Computed values

[PBEsol] Au2S [Pn-3m, No. 224], at 4 GPa: volume per atom = 22.9 Å³ per atom [observed: Au2S (Pn-3m) at ambient pressure: volume 21.09 Å³/atom (diffraction)]
[LDA] hexagonal close-packed Li: volume per atom = 19.1 Å³ per atom [observed: volume 21.34 Å³/atom (78 K, diffraction)]
[PBEsol] Hf2NbN3 [P-3m1]: volume per atom = 11.1 Å³ per atom
[PBEsol] AlB3N4 [P-43m, No. 215]: volume per atom = 7.0 Å³ per atom
[PBEsol] ordered CdSe0.5S0.5 [Cm, No. 8]: volume per atom = 26.5 Å³ per atom
[r2SCAN] antifluorite Mg2Si, +0.5% biaxial strain in the (110) plane: volume per atom = 21.3 Å³ per atom [observed: unstrained Mg2Si (Fm-3m): volume 21.34 Å³/atom (diffraction)]
[LDA] hexagonal WC [P-6m2], at 2.5 GPa: volume per atom = 10.1 Å³ per atom [observed: WC (P-6m2) at ambient pressure: volume 10.32 Å³/atom (diffraction)]
[GFN1-xTB (tight binding)] ordered Si0.5Ge0.5 [R-3m, No. 166]: volume per atom = 23.0 Å³ per atom
[PET-MAD-S 1.6 (machine-learned potential)] cubic ZnSe, +3% biaxial strain in the (110) plane: volume per atom = 23.7 Å³ per atom [observed: unstrained ZnSe (F-43m): volume 22.55 Å³/atom (diffraction)]
[PBEsol] L11 PtCu, at 5 GPa: volume per atom = 13.1 Å³ per atom
[PET-MAD-S 1.6 (machine-learned potential)] rhombohedral BaTiO3: volume per atom = 13.0 Å³ per atom [observed: volume 12.84 Å³/atom (diffraction)]
[r2SCAN] LiI [Fm-3m, No. 225], at 0.5 GPa: volume per atom = 26.3 Å³ per atom [observed: LiI (Fm-3m) at ambient pressure: volume 27.00 Å³/atom (diffraction)]